| Crystal | Space group | System | Method | Remark | Result | experimental value |
|---|---|---|---|---|---|---|
| Ag5In4 | I4/mmm | - | PET-OMAD-S (machine-learned potential) | without LO-TO splitting | highest Γ-point phonon frequency 154 cm^-1 | - |
| Mn13Fe3 | Amm2 | +2.4% isotropic strain within the (100) plane | SevenNet-0 (machine-learned potential) | - | volume 10.8 A^3/atom | - |
| Zr3Nb3Ir2 | Pmm2 | - | DFT-HSE06 | - | density of states within about 0.2 eV of the Fermi energy 0.617 states/eV per atom; modulus of rigidity (Hill average) 57.71 GPa; Hill-averaged Young's modulus 157.3 GPa; Poisson's ratio (Voigt–Reuss–Hill average) 0.363; isotropic aggregate VP 4.996 km/s; transverse elastic wave velocity in the polycrystal 2.318 km/s | - |
| Ta2VFe3 | R-3m | - | vdW-DF2 | - | volume 14.1 A^3/atom | - |
| PbGeP2 | I-42d | at the lattice parameters of CdGeP2 | DFT-r2SCAN | - | avg. NN distance rNN 2.351 Å; average distance from the Pb site to its 4 nearest neighbors 2.700 Å | - |
| HgAsSb | P4/nmm | - | DFT-PBEsol | - | density of states within about 0.2 eV of the Fermi energy 0.384 states/eV per atom | - |
| FeCoMn | Pnma | under uniaxial strain of +2% in the [010] direction, other dimensions fixed | DFT-PBEsol | - | density of states within about 0.4 eV of the Fermi energy 1.289 states/eV per atom; E_strain 7.619 meV atom⁻¹; applied uniaxial stress (σ > 0 for tension) 11.74 GPa | - |
| Ti4ZrSiN2 | P-6m2 | - | PET-OMat-S (machine-learned potential) | without LO-TO splitting | highest Γ-point phonon frequency 567 cm^-1 | - |
| Ru2SiGe | P-3m1 | - | optPBE-vdW | - | E_form -0.32 eV atom⁻¹ | - |
| Ba2HfBiO6 | P-1 | -2.4% isotropic strain within the (010) plane | DFT-r2SCAN | - | maximum first-shell bond length around oxygen 2.221 Å; ε⊥ (normal to the (010) plane) 2.103 % | - |
| dipotassium monoxide | - | 2D slab, at the lattice parameters of Tl2O | DFT-PBEsol | doubtful | work function φ 1.71 eV | - |
| Ba3Mg2Cu2Bi4 | P-3m1 | - | vdW-DF3-opt2 | - | volume 31.7 A^3/atom | - |
| VNi3Se4 | Imm2 | - | DFT-PBEsol | - | E_form -0.39 eV atom⁻¹ | - |
| CuAl2-type dimolybdenum boride | - | +3% isotropic strain within the (100) plane | DFT-r2SCAN | - | lattice parameter c 4.900 Å; density ρ 8.874 g/cc; avg. NN distance rNN 2.384 Å; d_min(Mo–first shell) 2.384 Å; maximum first-shell bond length around molybdenum 3.141 Å; ε⊥ (normal to the (100) plane) -2.186 % | unstrained Mo2B (I4/mcm): a = 5.543, c = 4.735 Å (experimental value quoted from Kiessling); unstrained Mo2B (tetragonal, I4/mcm): density = 9.26 g/cm³ |
| MnGeF4 | R-3m | - | rVV10 | - | electron effective mass 0.63 m₀ | - |
| Cu2NiSn | R3m | at 10 GPa | MS1 | - | density of states within about 0.2 eV of the Fermi energy 0.387 states/eV per atom | - |
| FeCo3B2 | Fmm2 | - | PBEsol+DMFT | - | long-time d-shell moment in the paramagnet (maximum over sites) 1.470 μ_B; largest instantaneous d-electron local moment 2.164 μ_B; m*/m_band 2.242 | - |
| Pb4HgSe5 | R-3m | - | DFT-PBEsol | - | E_form -0.44 eV atom⁻¹ | - |
| Sc3Sb2Bi | P6_3/mmc | - | MACE-MPA-0 (machine-learned potential) | - | C44 53.05 GPa; Poisson's ratio (Voigt–Reuss–Hill average) 0.256; isotropic aggregate VP 4.273 km/s; transverse elastic wave velocity in the polycrystal 2.446 km/s; Debye temperature from elastic constants 272.3 K | - |
| Hf2TaCo9 | R-3m | +0.75% isotropic strain within the (0001) plane | DFT-r2SCAN | - | density of states within about 0.4 eV of the Fermi energy 1.341 states/eV per atom; E_strain 1.942 meV atom⁻¹; average in-plane normal stress (+ tensile, − compressive) 3.338 GPa | - |
| Zr3PtPdNiAl3 | P-6 | - | DFT-PBEsol | - | volume 16.8 A^3/atom | - |
| ordered Ga0.2Al0.8N | Imm2 | at the lattice parameters of InAl4N5 | DFT-r2SCAN | - | avg. NN distance rNN 1.934 Å; average distance from the Ga site to its 4 nearest neighbors 1.991 Å | - |
| ordered CuIn0.5Al0.5O2 | P2/m | -0.5% isotropic strain within the (100) plane | PBEsol+U | doubtful | hole effective mass (harmonic mean over directions) 1.287 m₀ | - |
| C18H18Cl2N2O2 | P-1 | -3% biaxial strain in the (010) plane | HSE06+D3(BJ) | - | calculated band gap Eg 3.77 eV | - |